Calculated properties

formula  space group  case  functional  result  experiment
wadsleyite (dimagnesium silicate)  -  compare: structure  RPBE  RPBE equilibrium volume 10.23 A^3/atom; ΔEf (RPBE) -2.576 eV/atom  volume 9.63 Å³/atom (diffraction), formation enthalpy -2147 kJ/mol, or -3.179 eV/atom (powder, 298 K, drop-solution calorimetry)
ZrMoN2 (zirconium molybdenum nitride)  P63/mmc, #194  -  r²SCAN  enthalpy of formation -1.02 eV/atom  -
Mn3Fe3Ge2 (manganese iron germanide)  P-6m2, #187  (10-10) face  r²SCAN  molecular N2 adsorption energy (DFT, r2SCAN) -0.27 eV  -
Hf3NiGe3  C2/m  (20-1) surface  BEEF-vdW, on RPBE's structures  BEEF-vdW adsorption energy of CO -1.48 eV  -
In24NbAs7O56  C2  -  HSE06  calculated band gap with SOC 2.64 eV  -
Cr2TeO6  P42/mnm, #136  -  r2SCAN+U  volume per atom 10.4 A^3/atom  volume 10.35 Å³/atom (diffraction)
CsCl-type AlOs(310) surface  -  -  r²SCAN  electron work function 4.36 eV  -
Th2ZnGa3 intermetallic  Fmmm, #69  -  PBEsol  compression modulus 101 GPa  -
HfBi4 intermetallic  P4/mcc, #124  -  r2SCAN+rVV10  modulus of rigidity (G) 16 GPa; Young's modulus 41 GPa  -
Fe3Co  P4/mmm  (100) surface  the study of adsorption in BEEF-vdW (on RPBE's structures)  BEEF-vdW ensemble uncertainty in the O adsorption energy 0.20 eV  -
chalcopyrite zinc germanium diphosphide(100) surface  -  -  r2SCAN+rVV10  surface energy σ 1.13 J m-2  -
BiGe2Te4  C2/m, #12  -  r2SCAN+rVV10  magnetic moment 0.00 μB/atom  -